Simulation summary

MACE-MPA-0 (machine-learned potential) predicts that MnSb (No. 194) (at 7.5 GPa) (remark: doubtful: it relaxed to a cell whose proportions differ from the given one's by over 8%) has a V/N of 18 Å^3/atom.
SevenNet-l3i5 (machine-learned potential) predicts that Mg2Ni3Ga (R-3m) (+1.5% uniaxial strain along [1-100]) has a V/N of 14 Å^3/atom.
MACE-MPA-0 (machine-learned potential) gives Sc₂InGaO₆ (No. 146) (R3-type order, 62% pairs of dissimilar atoms) a V/N of 12 Å^3/atom.
PET-MAD-S 1.6 (machine-learned potential) predicts that HfZrGe2O8 (I-4) (-1% uniaxial strain along [110]) has a V/N of 10 Å^3/atom.
SevenNet-l3i5 (machine-learned potential) predicts that Ga₃Al₃P₄As₂ (No. 25) (ε_[010] = -1%, uniaxial) has a V/N of 22 Å^3/atom.
PET-MAD-S 1.6+D3(BJ) (machine-learned potential) predicts that In₃TeSeS (No. 8) has a V/N of 31 Å^3/atom.
PET-OMat-S (machine-learned potential) predicts that MnFePd2 (I-4m2) has a V/N of 14 Å^3/atom.
PET-OMat-S (machine-learned potential) predicts that Pt₂NCl (No. 115) has a V/N of 16 Å^3/atom.
rigid-ion Morse (force field) gives ZrGeO4 (I-4m2) (at 2 GPa) (remark: doubtful: it relaxed to a cell whose proportions differ from the given one's by over 8%) a V/N of 12 Å^3/atom. Measurements on ZrGeO4 (I41/a) at ambient pressure find a volume of 10.41 Å³/atom (diffraction).
MACE-MPA-0 (machine-learned potential) gives NaNbSeS (No. 187) (ε_[0001] = -0.75%, uniaxial) a V/N of 19 Å^3/atom.
PET-MAD-S 1.6 (machine-learned potential) gives Cu2CdTiS4 (I-42m) (-1.5% biaxial strain in the (110) plane) a V/N of 20 Å^3/atom.
DFT-PBE gives Tb2Co3Ge5 (C2/c) a V/N of 16 Å^3/atom.
PET-OMat-S (machine-learned potential) gives FeCo₂Pt (No. 25) (ε_[010] = +0.8%, uniaxial) a V/N of 12 Å^3/atom.
DFT-PBE gives NaBiSe2 (R-3m) a V/N of 28 Å^3/atom.
DFT-PBEsol predicts that AgCu₃As₄S₄ (No. 6) (biaxially strained by -1% in the (001) plane) has a V/N of 20 Å^3/atom.
PBE+U gives Mn₂VPO₇ (No. 8) a V/N of 13 Å^3/atom.
DFT-PBEsol predicts that Chevrel-phase Mo₆InSe₈ has a V/N of 20 Å^3/atom.
PET-OMat-S+D3(BJ) (machine-learned potential) predicts that W₂Se₃Te (No. 44) has a V/N of 21 Å^3/atom.
DFT-PBEsol gives BeCd₃S₂Se₂ (No. 156) (biaxially strained by +1% in the (112̄0) plane) a V/N of 24 Å^3/atom.
DFT-PBEsol predicts that GeSi₃ (No. 160) (at 2 GPa) has a V/N of 20 Å^3/atom.
PET-OMAD-S (machine-learned potential) predicts that In₄BP₅ (No. 8) (biaxially strained by +2% in the (001) plane) has a V/N of 23 Å^3/atom.
DFT (LDA) gives Sc2InN3 (P-3m1) a V/N of 11 Å^3/atom.
DFT-PBE gives LaCuNCl (No. 160) (at 1.5 GPa) a V/N of 23 Å^3/atom.
LAK predicts that NbRuIrCo (Pmmm) has a V/N of 14 Å^3/atom.
DFT-PBEsol predicts that B2 AlNi (No. 221) has a V/N of 12 Å^3/atom. In experiments on it, the volume is 11.96 Å³/atom (diffraction).
GFN1-xTB (tight binding) predicts that SnSi₅Ge₆ (No. 5) (ε_[010] = +1%, uniaxial) has a V/N of 24 Å^3/atom.
SevenNet-l3i5 (machine-learned potential) predicts that Hf3Zr3Ti2O16 (C2) (+1% biaxial strain in the (010) plane) has a V/N of 11 Å^3/atom.
SevenNet-0 (machine-learned potential) predicts that TiFeO₃ (No. 160) has a V/N of 16 Å^3/atom. When TiFeO3 (R-3) is measured, the volume is 10.53 Å³/atom (diffraction).
DFT-r2SCAN predicts that Ni₂AuSn (No. 221) has a V/N of 14 Å^3/atom.
PET-OMat-S (machine-learned potential) gives Ni₆AuHg (No. 187) a V/N of 13 Å^3/atom.
DFT-PBE predicts that A15 Ta₃Au has a V/N of 18 Å^3/atom. Measurements on Ta3Au (Pm-3n) find a volume of 17.78 Å³/atom (diffraction).
DFT-PBEsol gives L10 NiFe (P4/mmm) a V/N of 11 Å^3/atom. As measured, it has a volume of 11.49 Å³/atom (diffraction).